First-principles data

We ran r2SCAN+rVV10 on Tl2MnHf2Se6 [C2/m, no. 12] and found that its mean atomic volume is 27.0 Å3/atom.

When InAsO4·H2O [P-1] is calculated with r²SCAN, the mean atomic volume is 11.0 Å3/atom.

We ran r2SCAN+rVV10 on TlDyTe2 [R-3m, no. 166] and found that its mean atomic volume is 33.9 Å3/atom.

When Cu2OF2 [Ibam] is calculated with r²SCAN, the mean atomic volume is 11.0 Å3/atom.

When Ca3Ti2O7 [I4/mmm] is calculated with r²SCAN, the mean atomic volume is 12.0 Å3/atom.

We ran r2SCAN+U on ZnNiPtO4 [Imma, no. 74] and found that its mean atomic volume is 11.0 Å3/atom.

When beta-Cu2HgI4 [I-42m] is calculated with r2SCAN+rVV10, the mean atomic volume is 32.1 Å3/atom. When it is measured, the volume is 32.45 Å³/atom (diffraction).

When GdNi2O4 [Fd-3m, no. 227] is calculated with r²SCAN, the mean atomic volume is 11.7 Å3/atom.

We ran r²SCAN on CsNbN2 [Fd-3m, no. 227] and found that its mean atomic volume is 22.0 Å3/atom.

When Ba2SrTe3 [P-3m1] is calculated with r2SCAN+rVV10, the mean atomic volume is 41.0 Å3/atom.

We ran r²SCAN on CASN [P2_1, no. 4] and found that its mean atomic volume is 11.7 Å3/atom.

We ran r²SCAN on Ti3TaC4 [Pm-3m, no. 221] and found that its mean atomic volume is 10.4 Å3/atom.

We ran r2SCAN+rVV10 on Mg2MnSe3 [Imm2] and found that its mean atomic volume is 25.6 Å3/atom.

When Hg4TeSe3 [Pmn2_1, no. 31] is calculated with r2SCAN+rVV10, the mean atomic volume is 30.4 Å3/atom.

When Ba3AlO5 [I4/mcm, no. 140] is calculated with r²SCAN, the mean atomic volume is 16.9 Å3/atom.

We ran r2SCAN+U on NiCrO4 [Cmcm] and found that its mean atomic volume is 11.6 Å3/atom. In the lab, it shows a volume of 11.57 Å³/atom (diffraction).

When CsAgUS3 [Cmcm, no. 63] is calculated with r2SCAN+rVV10, the mean atomic volume is 27.2 Å3/atom. In experiments on it, the volume is 27.21 Å³/atom (153 K, diffraction).

When TeSe2O6 [P2_1/c, no. 14] is calculated with r²SCAN, the mean atomic volume is 16.5 Å3/atom.

When TiCl3 [C2/c] is calculated with r2SCAN+U+rVV10, the mean atomic volume is 24.2 Å3/atom. In the lab, it shows a volume of 23.45 Å³/atom (diffraction).

We ran r²SCAN on BaVTeO6 [P-31c, no. 163] and found that its mean atomic volume is 14.9 Å3/atom.

When bodieite (Bi2(SO4)(TeO3)2) is calculated with r²SCAN, the mean atomic volume is 14.9 Å3/atom.

When Sc3TiO6 [P-1] is calculated with r2SCAN+U, the mean atomic volume is 11.7 Å3/atom.

When AgAuIn2O4 [P-6m2, no. 187] is calculated with r²SCAN, the mean atomic volume is 14.8 Å3/atom.

When layered Li2MnO3 [C2/m, no. 12] is calculated with r2SCAN+U, the mean atomic volume is 8.2 Å3/atom. In experiments on it, the volume is 8.24 Å³/atom (diffraction).

We ran r2SCAN+rVV10 on potassium calcium bromide [Pnma, no. 62] and found that its mean atomic volume is 32.4 Å3/atom.

When KNaTeO3·3H2O [P31c, no. 159] is calculated with r²SCAN, the mean atomic volume is 10.9 Å3/atom. Experimentally, KNaTeO3·3H2O (P31c) has a volume of 11.12 Å³/atom (diffraction).

When RbYS2 [R-3m] is calculated with r2SCAN+rVV10, the mean atomic volume is 27.0 Å3/atom. In experiments on it, the volume is 26.95 Å³/atom (302 K, diffraction).

We ran r2SCAN+U on CuNiF5 [P-1, no. 2] and found that its mean atomic volume is 12.2 Å3/atom.

When SmTaO4 [P2/c] is calculated with r²SCAN, the mean atomic volume is 12.8 Å3/atom.

We ran r2SCAN+rVV10 on C10H26O6P2Sn [P-1, no. 2] and found that its mean atomic volume is 9.0 Å3/atom. Experiment gives C10H26O6P2Sn (P-1) a volume of 9.46 Å³/atom (150 K, diffraction).

We ran r²SCAN on SrSbF7 [P-1] and found that its mean atomic volume is 14.9 Å3/atom.

When sodium hexafluoroferrate [P2_1/c, no. 14] is calculated with r2SCAN+U, the mean atomic volume is 12.3 Å3/atom. As measured, Na3FeF6 (P21) has a volume of 12.60 Å³/atom (diffraction).